WC gives orthorhombic SnGeO4 in Pmmm (remark: doubtful: the gap is so narrow that the bands may be crossed or inverted) a calculated band gap of 0.09 eV.

DFT-LDA gives monoclinic tin platinum sulfide SnPtS4 in P2/m a calculated band gap of 0.58 eV.

r2SCAN+rVV10 gives a thin film exposing the (111) face of YIn3 intermetallic (around 10 angstroms thick, outermost indium swapped out for thallium) a calculated band gap of 0.00 eV.

HSE06@PBE gives a two-dimensional structure of β-gallium(II) sulfide (2L) a calculated band gap of 2.79 eV. As measured, GaS (2H hexagonal, P63/mmc) has a band gap of 2.7 eV (few layers, 5 layers, spectroscopic imaging ellipsometry).

GW (G0W0@PBEsol) predicts that zinc-blende gallium phosphide has a calculated band gap of 1.97 eV. In experiments on GaP (F-43m), the band gap is 2.25 eV (zincblende, indirect).

HSE06@PBE predicts that a two-dimensional structure of trigonal In2SeS in P3m1 (1-layer) has a calculated band gap of 2.51 eV.

GLLB-SC gives greenockite (cadmium sulphide) a calculated band gap of 2.46 eV. In the lab, it shows a band gap of 2.42 eV (wurtzite, at Γ).

HSE06@PBE predicts that the (100) surface plane of monoclinic GaAlO3 (5.9 Å thick layer) has a calculated band gap of 5.01 eV. Experimentally, GaAlO3 (alloy, R-3c) has a band gap of 6.45 eV (film, XPS energy-loss onset).

r2SCAN meta-GGA gives triclinic aluminum gallium carbide Al5Ga7C3 in P1 a calculated band gap of 0.00 eV.

GGA-PBE predicts that Pb2ZrTiO6 in Pmm2 has a calculated band gap of 2.32 eV.

GGA-PBEsol predicts that the (100) surface plane of monoclinic RuRh5 intermetallic in C2/m (11.3 Å thick layer) has a calculated band gap of 0.00 eV.

HSE06@PBE predicts that the (11-20) surface plane of wurtzite aluminum phosphide in P6_3mc (9.6 Å thick layer) has a calculated band gap of 2.62 eV. In experiments on bulk AlP (F-43m), the band gap is 2.45 eV (300 K, indirect absorption edge).

GGA-PBE gives the (10-10) surface plane of stage-1 LiC6 (7.5 Å thick layer) a calculated band gap of 0.00 eV. Experiment gives bulk LiC6 (P6/mmm) a band gap of 0 eV (a metal, no gap).

PBEsol+D3(BJ) predicts that the (010) surface plane of monoclinic mercury zinc sulfide HgZn3S4 in Cm (9.6 Å thick layer) has a calculated band gap of 1.81 eV.

HSE06@PBE predicts that the (11-20) surface plane of rhombohedral gallium aluminum antimonide GaAlSb2 in R3m (8.7 Å thick layer) has a calculated band gap of 1.14 eV.

HSE06@PBE gives a sheet of Mo2STe3 in Pmc21 (1 layer) a calculated band gap of 1.69 eV.

HSE06 hybrid DFT gives the (11-20) surface of CuPt-ordered InGaAs2 in R3m (8.3 Å film) a calculated band gap of 1.73 eV. When Ga0.5In0.5As (alloy) is measured, the band gap is 0.8 eV (polycrystal, 100 K, direct, n = 5e16 to 2.5e18 cm-3, photoconductivity).

PBE0@PBE gives the (11-20) surface of MgZnO2 in R-3m (6.1 Å film) a calculated band gap of 3.44 eV. In the lab, Mg0.5Zn0.5O (alloy) shows a band gap of 4.5 eV (film, metastable solid solution).

PBE0@PBE gives orthorhombic magnesium zinc oxide Mg3Zn2O5 in Immm a calculated band gap of 4.99 eV.

HSEsol gives a (001) film of SiO2 (about 9 Å thick, with Se for the outermost O) a calculated band gap of 3.49 eV.

HSE03 gives the (10-10) surface plane of WZ aluminum arsenide (17.4 Å thick layer) a calculated band gap of 2.03 eV. When bulk AlAs (F-43m) is measured, the band gap is 2.16 eV (298 K).

HSE06@PBE gives the (100) surface of GeSi3 in P2/m (19.2 Å film, hydrogen-capped) a calculated band gap of 1.32 eV.

DFT-LDA predicts that the (100) surface of NbO2 in C2/m (6.2 Å film) has a calculated band gap of 0.00 eV. When bulk NbO2 (I41/a) is measured, the band gap is 0.88 eV.

WC gives the (10-10) surface plane of hexagonal CoZn intermetallic in P6_3/mmc (9.0 Å thick layer) a calculated band gap of 0.00 eV.

HSE06@PBE gives monoclinic SnGeSSe in Pm a calculated band gap of 1.31 eV.

GGA-PBEsol predicts that orthorhombic Fe3Co4In intermetallic in Pmmm has a calculated band gap of 0.00 eV.

HSE06 hybrid DFT gives 1T-SnSSe a calculated band gap of 1.44 eV. Experimentally, SnSSe (alloy, P-3m1) has a band gap of 1.59 eV (nanostructure, diffuse reflectance).

MS2 predicts that monoclinic SnGeSi4O12 in C2 has a calculated band gap of 4.25 eV.

HSE06 hybrid DFT gives monoclinic ScAlO3 (scandium aluminate) in Cm a calculated band gap of 4.90 eV.

revPBE+D3(BJ) gives the (001) surface plane of rock-salt sodium fluoride in Fm-3m (11.6 Å thick layer) a calculated band gap of 5.70 eV. Experiment gives bulk NaF (Fm-3m) a band gap of 11.5 eV (approximate value).

WC predicts that orthorhombic MnFeNi2 intermetallic in Pmmm has a calculated band gap of 0.00 eV.

DFT-LDA predicts that 3R-gallium selenide has a calculated band gap of 0.77 eV. Experiment gives it a band gap of 2.0 eV.